## spinel CdIn2O4 (Fd-3m), +1.5% biaxial strain in the (001) plane
PBE results
calculated direct gap Eg,dir: 1.102 eV

## orthorhombic AlNi2As (Pmc21, orthorhombic), under biaxial strain of -2% in the (010) plane
PBE results
calculated band gap Eg: 0.0 eV

## tetragonal Zr2SnPbO6 (P4/mmm, tetragonal)
MACE-MPA-0 (machine-learned potential) results
lowest q = 0 optical phonon frequency ν_opt (minus sign if imaginary): -170.7 1/cm

## rhombohedral ZnS (R3m, rhombohedral)
PBE results
a-axis lattice constant: 3.848 Å
lattice parameter c: 37.79 Å
volumetric mass density: 4.006 g/cm³
mean nearest-neighbour distance: 2.358 Å
minimum first-shell distance around S: 2.357 Å
distance from S to its farthest first-shell neighbor: 2.362 Å
measured: a = 3.82, c = 37.44 Å (12R, hexagonal axes); ZnS (phase not stated): density = 3980 kg/m³, or 3.98 g/cm³ (298 K)

## orthorhombic CoSrOS (Pmmm, orthorhombic)
revPBE results
formation energy: -1.2 eV/atom

## orthorhombic InLiO2 (Cmmm, orthorhombic)
PBE results
formation energy: -1.7 eV/atom

## orthorhombic WCrMg2O8 (Amm2, orthorhombic)
PBE results
hole effective mass (harmonic mean over directions): 2.531 mₑ

## trigonal MoVN2 (P-3m1, trigonal), +2% [0001] uniaxial strain
r2SCAN results
strain averaged over the two transverse directions: -0.473 %

## tetragonal PbZrSr2O6 (P4mm, tetragonal)
SevenNet-0 (machine-learned potential) results
remark: without LO-TO splitting
highest Γ-point phonon frequency: 702 1/cm

## orthorhombic Al4Ni2CoRu (Pmmm, orthorhombic)
rVV10 results
average DOS within approximately ±0.2 eV of the Fermi level: 0.350 states/eV per atom
spin polarization around the Fermi energy: 8.60 %
largest local magnetic moment (spin contribution): 0.286 Bohr magnetons

## monoclinic ordered Sn0.5Si0.5O2 (P2, monoclinic), under biaxial strain of +2% in the (001) plane
PBEsol results
distance from O to its farthest first-shell neighbor: 1.939 Å
strain component in the direction normal to (001): -0.918 %

## cubic MnAuSi (F-43m, cubic)
PBE results
net spin moment: 1.3 μ_B/atom

## orthorhombic CoSr2GeSi2 (Fmmm, orthorhombic)
PBE results
largest local magnetic moment (spin contribution): 0.820 Bohr magnetons

## NbPI (P-6m2), +1% biaxial strain in the (0001) plane
PBE+D3(BJ) results
a-axis lattice constant: 3.582 Å
lattice parameter c: 11.73 Å
volumetric mass density: 6.391 g/cm³
mean nearest-neighbour distance: 2.657 Å
minimum first-shell distance around Nb: 2.492 Å
distance from Nb to its farthest first-shell neighbor: 2.821 Å

## rhombohedral Bi2Se3 (R-3m)
optB88-vdW results
calculated direct gap Eg,dir: 0.228 eV
measured: band gap = 0.3 eV (rhombohedral, single crystal)

## cubic TlAs (Pm-3m, cubic)
PBEsol results
volumetric mass density: 10.02 g/cm³
mean nearest-neighbour distance: 3.110 Å
a-axis lattice constant: 3.591 Å
mean As-site bond distance (CN = 8): 3.110 Å

## Re2AuGa (P4/mmm)
PET-OMat-S (machine-learned potential) results
formation energy: 0.5 eV/atom

## AlCu (Pm-3m)
r2SCAN results
cell volume per atom: 13 Å3/atom
measured: AlCu (C2/m): volume = 14.03 Å³/atom (diffraction)

## tetragonal GaIn2P3 (I-4m2, tetragonal), under biaxial strain of -3% in the (001) plane
SevenNet-0 (machine-learned potential) results
remark: without LO-TO splitting
highest Γ-point phonon frequency: 338 1/cm

## orthorhombic SnO (Pmn21, orthorhombic), under biaxial strain of -2% in the (010) plane
r²SCAN+rVV10 results
calculated band gap Eg: 1.7 eV
measured: unstrained SnO (P4/nmm): band gap = 0.7 eV (indirect, optical absorption)

## TiO2-II (Pbcn), +1% uniaxial strain along [001]
vdW-DF-cx results
calculated band gap Eg: 2.7 eV
measured: TiO2 (Pbcn): band gap = 3.18 eV (powder, nanostructure, valence-loss EELS and UV-VIS diffuse reflectance)

## trigonal HfTiCrN3 (P3m1, trigonal), biaxially strained by +2% in the (0001) plane, cell otherwise fixed
PBE results
net spin moment: 0.3 μ_B/atom

## cubic K3Sb
HSE06 results
calculated direct gap Eg,dir: 1.532 eV
measured: band gap = 1.4 eV (cubic, p-type)

## orthorhombic CaSrC2O6 (Pmc21, orthorhombic), under biaxial strain of +1.5% in the (001) plane
r2SCAN results
a-axis lattice constant: 5.342 Å
lattice constant b: 6.503 Å
lattice parameter c: 7.215 Å
volumetric mass density: 3.282 g/cm³
mean nearest-neighbour distance: 1.523 Å
minimum first-shell distance around Sr: 2.552 Å
measured: CaSrC2O6 (Pmc21): a = 5.214, b = 6.43, c = 7.301 Å (diffraction, on the paper's own axes)